Ba3VO5 (P4/mmm)
functional: r2SCAN+U
max. atomic moment: 0.78 μ_B
volume magnetization μ$_{0M}$: 0.00 T
energy advantage of parallel spin alignment over the best alternative arrangement: -55 meV per magnetic atom

Fe$_2$Cs$_5$P$_4$ (C2)
functional: r²SCAN
max. atomic moment: 2.66 μ_B
volume magnetization μ$_{0M}$: 0.00 T
energy advantage of parallel spin alignment over the best alternative arrangement: -227.6 meV per magnetic atom

Co$_2$NiO$_2$F$_4$ (P4$_2$/mnm)
functional: r2SCAN+U
max. atomic moment: 1.93 μ_B
volume magnetization μ$_{0M}$: 0.73 T
energy advantage of parallel spin alignment over the best alternative arrangement: 1 meV per magnetic atom

NpLuSe$_4$ (Pmma)
functional: r2SCAN+rVV10
max. atomic moment: 3.40 μ_B
abs(P(E$_F$)): 81 %

GaNi$_2$OF$_5$ (I4$_1$md)
functional: r2SCAN+U
max. atomic moment: 1.75 μ_B
volume magnetization μ$_{0M}$: 0.00 T
energy advantage of parallel spin alignment over the best alternative arrangement: -13 meV per magnetic atom

BeGd$_2$B$_7$ (Pmc2$_1$)
functional: PBE
max. atomic moment: 6.92 μ_B
volume magnetization μ$_{0M}$: 0.00 T
abs(P(E$_F$)): 0.0 %
energy advantage of parallel spin alignment over the best alternative arrangement: -16 meV per magnetic atom

alpha-iron phosphate
functional: PBE
max. atomic moment: 3.60 μ_B
volume magnetization μ$_{0M}$: 0.00 T
energy advantage of parallel spin alignment over the best alternative arrangement: -49.4 meV per magnetic atom
measured: FePO4 (Pnma): ordered moment 4.15 μB (for Fe, at 2 K, by neutron diffraction, on a powder)

Eu$_8$O$_9$Br$_2$ (P$\bar{3}$m1)
functional: PBE
max. atomic moment: 6.48 μ_B
volume magnetization μ$_{0M}$: 0.00 T
abs(P(E$_F$)): 0.0 %

MgTi2Se4 (Fd-3m)
functional: r²SCAN
max. atomic moment: 0.87 μ_B
abs(P(E$_F$)): 100 %

NiCs$_2$O$_3$ (Cmcm)
functional: r2SCAN+U
max. atomic moment: 1.14 μ_B
volume magnetization μ$_{0M}$: 0.00 T
energy advantage of parallel spin alignment over the best alternative arrangement: -13 meV per magnetic atom

Cr$_3$PdO$_8$ (C2/m)
functional: r²SCAN
max. atomic moment: 2.29 μ_B
volume magnetization μ$_{0M}$: 0.16 T
abs(P(E$_F$)): 100 %
energy advantage of parallel spin alignment over the best alternative arrangement: -23 meV per magnetic atom

MoHfI$_2$Br$_5$ (P2/c)
functional: r2SCAN+U+rVV10
max. atomic moment: 2.29 μ_B
volume magnetization μ$_{0M}$: 0.00 T
energy advantage of parallel spin alignment over the best alternative arrangement: -122 meV per magnetic atom

Mn$_3$Cs$_2$F$_{12}$ (Cm)
functional: r2SCAN+U
remark: the magnetic order is undecided
max. atomic moment: 3.21 μ_B
volume magnetization μ$_{0M}$: 0.40 T
energy advantage of parallel spin alignment over the best alternative arrangement: 0.0 meV per magnetic atom

MnCrO3 (Cc)
functional: r²SCAN
remark: the magnetic order is undecided
max. atomic moment: 3.25 μ_B
volume magnetization μ$_{0M}$: 0.00 T
energy advantage of parallel spin alignment over the best alternative arrangement: -49 meV per magnetic atom

Fe$_4$ZrHf (F$\bar{4}$3m)
functional: r²SCAN
max. atomic moment: 2.49 μ_B
volume magnetization μ$_{0M}$: 0.96 T
abs(P(E$_F$)): 6 %
energy advantage of parallel spin alignment over the best alternative arrangement: 161.9 meV per magnetic atom

LuMnFeO4 (P2/m)
functional: r²SCAN
max. atomic moment: 3.84 μ_B
volume magnetization μ$_{0M}$: 0.00 T
energy advantage of parallel spin alignment over the best alternative arrangement: -222 meV per magnetic atom

CrAsO$_4$ (chromium arsenate) (P$\bar{4}$2$_1$m)
functional: r2SCAN+U
max. atomic moment: 2.38 μ_B
volume magnetization μ$_{0M}$: 0.00 T
energy advantage of parallel spin alignment over the best alternative arrangement: -19.5 meV per magnetic atom

TcTiPb$_2$O$_6$ (C2/m)
functional: HSE06
max. atomic moment: 1.67 μ_B
volume magnetization μ$_{0M}$: 0.00 T
energy advantage of parallel spin alignment over the best alternative arrangement: -64 meV per magnetic atom

AlMn$_2$N$_4$ (Fd$\bar{3}$m)
functional: r²SCAN
max. atomic moment: 2.57 μ_B
volume magnetization μ$_{0M}$: 0.87 T
abs(P(E$_F$)): 100 %
energy advantage of parallel spin alignment over the best alternative arrangement: 59 meV per magnetic atom

Mn3As (Cmcm)
functional: r²SCAN
max. atomic moment: 4.00 μ_B
volume magnetization μ$_{0M}$: 0.00 T
abs(P(E$_F$)): 0.0 %

VIBr2 (P-1)
functional: r2SCAN+U+rVV10
remark: the magnetic order is undecided
max. atomic moment: 1.88 μ_B
volume magnetization μ$_{0M}$: 0.19 T
energy advantage of parallel spin alignment over the best alternative arrangement: 0.0 meV per magnetic atom

ReMnBr$_6$ (P$\bar{6}$2m)
functional: r2SCAN+U
max. atomic moment: 4.44 μ_B
volume magnetization μ$_{0M}$: 0.00 T
energy advantage of parallel spin alignment over the best alternative arrangement: -201.4 meV per magnetic atom

Fe$_2$VO$_4$ (vanadium ferrite) (Imm2)
functional: r²SCAN
max. atomic moment: 3.61 μ_B
volume magnetization μ$_{0M}$: 0.32 T
energy advantage of parallel spin alignment over the best alternative arrangement: -225 meV per magnetic atom
measured: Fe2VO4 (spinel, Fd-3m): saturation moment per atom 0.103 μB (4.2 K)

FeMnO$_4$ (Cmmm)
functional: r2SCAN+U
max. atomic moment: 3.56 μ_B
volume magnetization μ$_{0M}$: 0.00 T
abs(P(E$_F$)): 0.0 %
energy advantage of parallel spin alignment over the best alternative arrangement: -13.4 meV per magnetic atom

Ta2TeSe3 (R3m)
functional: optB86b-vdW
remark: the magnetic order is undecided
max. atomic moment: 0.12 μ_B
volume magnetization μ$_{0M}$: 0.03 T
abs(P(E$_F$)): 0.0 %
energy advantage of parallel spin alignment over the best alternative arrangement: 0.0 meV per magnetic atom

EuH$_2$B$_2$O$_3$ (P321)
functional: r²SCAN
max. atomic moment: 6.79 μ_B
volume magnetization μ$_{0M}$: 1.16 T
energy advantage of parallel spin alignment over the best alternative arrangement: 3 meV per magnetic atom

Rb2Li3Mn3O8 (P222)
functional: r2SCAN+U
max. atomic moment: 3.15 μ_B
volume magnetization μ$_{0M}$: 0.00 T
energy advantage of parallel spin alignment over the best alternative arrangement: -39 meV per magnetic atom

Na2ZnCoO4 (Pc)
functional: r²SCAN
max. atomic moment: 2.96 μ_B
volume magnetization μ$_{0M}$: 0.00 T
energy advantage of parallel spin alignment over the best alternative arrangement: -23 meV per magnetic atom

GdOHS (P2$_1$/m)
functional: r2SCAN+rVV10
max. atomic moment: 6.89 μ_B
volume magnetization μ$_{0M}$: 0.00 T
energy advantage of parallel spin alignment over the best alternative arrangement: -3 meV per magnetic atom

RbFeO$_2$ (rubidium ferrite) (P6$_3$/mmc)
functional: r²SCAN
max. atomic moment: 3.45 μ_B
volume magnetization μ$_{0M}$: 0.00 T
energy advantage of parallel spin alignment over the best alternative arrangement: -541 meV per magnetic atom
measured: RbFeO2 (Pbca): ordered moment 3.925 μB (for Fe, neutron powder diffraction)

Li5Mn3O8 (F222)
functional: r2SCAN+U
max. atomic moment: 3.05 μ_B
volume magnetization μ$_{0M}$: 0.87 T
abs(P(E$_F$)): 100 %
energy advantage of parallel spin alignment over the best alternative arrangement: 6 meV per magnetic atom

BiPd$_2$Gd (I4/mmm)
functional: r²SCAN
max. atomic moment: 7.07 μ_B
volume magnetization μ$_{0M}$: 0.00 T
abs(P(E$_F$)): 0.0 %
energy advantage of parallel spin alignment over the best alternative arrangement: -4 meV per magnetic atom